NbMoCN in No. 160, (0001) in-plane biaxial strain of -3% / PET-OMat-S (machine-learned potential) / V/N: 10.5 Å³/atom
ordered Sc0.5In0.5N in No. 12, (001) in-plane biaxial strain of +0.8% / PET-MAD-S 1.6 (machine-learned potential) / V/N: 12.1 Å³/atom
BaZrS3 in No. 156 / DFT-PBEsol / V/N: 24.8 Å³/atom
HfZr4N5 in Immm, at 4 GPa / SevenNet-l3i5 (machine-learned potential) / V/N: 12.0 Å³/atom
ordered Sb2Se0.5Te2.5 in No. 8, at p = 4 GPa / r²SCAN+D3(BJ) / V/N: 28.5 Å³/atom
ordered Si0.125Ge0.875 in No. 25 / DFT-PBE / V/N: 23.5 Å³/atom
V3Pb in No. 194, (0001) in-plane biaxial strain of -0.5% / PET-OMat-S (machine-learned potential) / V/N: 16.3 Å³/atom [observed: unstrained V3Pb (Pm-3n): volume 15.04 Å³/atom (diffraction)]
SnPBr in P3m1, at 0.5 GPa / rVV10 / V/N: 27.1 Å³/atom
NiCuSn8 in No. 21 / vdW-DF-cx / V/N: 23.5 Å³/atom
HfSSe in No. 160 / rev-vdW-DF2 / V/N: 23.4 Å³/atom
HfZr2TiN4 in F222 / BLYP / V/N: 11.9 Å³/atom
Ga5PSb4 in I-4 / PET-MAD-S 1.6 (machine-learned potential) / V/N: 26.9 Å³/atom
Ag4MgGe in No. 187 / SevenNet-l3i5 (machine-learned potential) / V/N: 18.4 Å³/atom
θ-TaN in No. 187 / DFT-PBEsol / V/N: 10.6 Å³/atom [observed: volume 10.78 Å³/atom (diffraction)]
LiCaZn2 in F-43m / MACE-MPA-0 (machine-learned potential) / V/N: 18.9 Å³/atom
wurtzite ZnSe in No. 186 / DFT-r2SCAN / V/N: 22.8 Å³/atom [observed: volume 22.39 Å³/atom (diffraction)]